Calculated properties

Cs2TlInBr4 (space group P2/m) | r2SCAN | atomic volume: 43 Å³/atom
monoclinic CaAuInGa (space group C2/m), at 1.5 GPa | PET-OMat-S (machine-learned potential) | atomic volume: 22 Å³/atom
BaWS4 (space group I41/a) | vdW-DF3-opt1 | atomic volume: 28 Å³/atom
tetragonal Sr2TeF2 (space group I4/mmm) | PBEsol | atomic volume: 22 Å³/atom
B19′ TiPd | PBEsol | atomic volume: 15 Å³/atom; vs measured: TiPd (Pm-3m): volume 16.08 Å³/atom (diffraction)
orthorhombic HfNb5Pd2 (space group Immm), -1% biaxial strain in the (100) plane | HSE06 | atomic volume: 17 Å³/atom
B2 titanium monoaluminide (space group Pm-3m) | r2SCAN | atomic volume: 16 Å³/atom
Li2TlAsI6 (space group R-3), +2% uniaxial strain along [0001] | r2SCAN+SOC | atomic volume: 38 Å³/atom
monoclinic Ra4S3O (space group C2/m) | PET-MAD-S 1.6 (machine-learned potential) (remark: doubtful: it relaxed to a cell whose proportions differ from the given one's by over 8%) | atomic volume: 33 Å³/atom
tetragonal Nb2Rh2BiSb (space group P-4m2) | PET-OMat-S (machine-learned potential) | atomic volume: 21 Å³/atom
orthorhombic TiSi3C4 (space group Amm2) | r2SCAN | atomic volume: 11 Å³/atom
orthorhombic ordered In0.5Al0.5O (space group Pna21) | SevenNet-0 (machine-learned potential) | atomic volume: 17 Å³/atom